| Formula | Space group | Case | experimental value | Method | Remark | Result |
|---|---|---|---|---|---|---|
| Cu2NiO3 | P42/mmc | -1.2% uniaxial strain along [110] | - | DFT (LDA) | - | calculated electronic band gap 0.00 eV |
| RuCoNi2Al5 | Pmm2 | at 16 GPa | - | DFT-r2SCAN | - | near-Fermi-level density of states (DOS, window half-width ≈ 0.2 eV) 0.457 states/eV per atom; spin polarization P close to the Fermi level -19.32 % |
| wurtzite InP | - | biaxially strained by -1% in the (0001) plane | unstrained InP (zinc blende (B3), F-43m): highest zone-centre phonon 306.9 cm⁻¹ (confocal micro-Raman) | PET-OMAD-S+D3(BJ) (machine-learned potential) | without LO-TO splitting | maximum zone-center phonon frequency (no LO-TO splitting) 341 cm⁻¹ |
| rhombohedral Ta2Mo2O11 | R-3m | +2.25% [11-20] uniaxial strain, lateral dimensions fixed | - | PET-OMat-S+D3(BJ) (machine-learned potential) | - | E_strained − E_unstrained 3.752 meV atom⁻¹; uniaxial stress (+ tensile, − compressive) 3.381 GPa |